Compound, Symmetry, System, Functional, Volume [Å³ per atom], experimental value
Sb2Te3, R-3m, (0001) in-plane biaxial strain of -2%, PBE+D3(BJ), 31, "unstrained Sb2Te3 (R-3m): volume 31.97 Å³/atom (302 K, diffraction)"
beta-Si3N4, P6_3/m, (0001) in-plane biaxial strain of +1.5%, PBEsol, 11, unstrained Si3N4 (P63/m): volume 10.42 Å³/atom (diffraction)
SnGeSi, Pmm2, [001] axis strained uniaxially by +0.75%, PBEsol, 25, -
BaAlSiH, P3m1, (0001) in-plane biaxial strain of -1.6%, PBE, 21, -
B2 ZrRu, -, under 12 GPa, PBEsol, 16, ZrRu (Pm-3m) at ambient pressure: volume 17.16 Å³/atom (diffraction)
matlockite-type SrFCl, P4/nmm, -, PBE, 20, volume 19.74 Å³/atom (diffraction)
LiHO, Pmc2_1, -, SevenNet-0 (machine-learned potential), 8, LiHO (P4/nmm): volume 9.08 Å³/atom (diffraction)
Hf2TiGeO8, P2, -, PET-MAD-S 1.6 (machine-learned potential), 12, -
barium strontium ruthenium oxide BaSrRu2O6, P4/mmm, (100) in-plane biaxial strain of -1%, PBEsol, 12, -
scandium yttrium nitride ScYN2, P2/m, -, PET-OMAD-S (machine-learned potential), 13, -
In5GaSe5S, P3m1, [1-100] axis strained uniaxially by -1.5%, SevenNet-l3i5+D3(BJ) (machine-learned potential), 28, -
TaMoCSi, R3m, (0001) in-plane biaxial strain of -0.8%, PET-OMat-S (machine-learned potential), 14, -
m-HfO2, -, -, WC, 11, volume 11.53 Å³/atom (diffraction)
magnesium zinc oxide MgZnO2, Pmn2_1, (001) in-plane biaxial strain of +1%, PBE+D3(BJ), 13, -
nickel palladium silicide NiPdSi2, P2_1, -, PET-OMat-S (machine-learned potential), 13, -
Ru-Rh-Ni-Al compound Ru2RhNiAl4, R-3m, -, PET-OMat-S (machine-learned potential), 13, -
K2ScBO4, F-43m, -, MS2, 15, -
gallium scandium oxide Ga3ScO6, R32, -, MACE-MPA-0+D3(BJ) (machine-learned potential), 10, -
MgGeN2, R3m, (0001) in-plane biaxial strain of -0.8%, PBEsol, 12, -
magnesium cobalt tin sulfide MgCo2Sn2S2, C2/m, (001) in-plane biaxial strain of -1.5%, PET-OMat-S (machine-learned potential), 17, -
SnSiGe2, P6_3mc, (0001) in-plane biaxial strain of +1.6%, r2SCAN, 26, -
ZrSi2O6, C222, -1% uniaxial strain along [100], PBE, 17, -
manganese palladium antimonide MnPd2Sb, P4/mmm, "P4/mmm configuration, 67% heteroatomic pairs", PBE, 17, MnPd2Sb (Fm-3m): volume 16.48 Å³/atom (diffraction)
lanthanum yttrium aluminum oxide LaYAl2O6, R32, [11-20] axis strained uniaxially by +1.2%, r2SCAN, 11, -
praseodymium chromium manganese phosphide Pr2Cr3Mn9P7, P-6, -, PBE, 14, -
zirconium titanium oxide ZrTiO4, Cmmm, -, SevenNet-l3i5+D3(BJ) (machine-learned potential), 12, -
Ti-W compound TiW3, Ama2, -, MACE-MPA-0 (machine-learned potential), 16, -
InAlPAs, R3m, (0001) in-plane biaxial strain of +2%, GFN1-xTB (tight binding), 24, -
Hg2Zn2S3Se, P3m1, -, Stillinger-Weber (force field), 23, -
zinc mercury telluride ZnHgTe2, P3m1, -, vdW-DF-cx, 32, -
Y2CdZrO6, P21/c, -3% uniaxial strain along [100], PBE, 14, -
Zr2AlN, P63/mmc, +1.6% biaxial strain in the (0001) plane, PBEsol, 16, -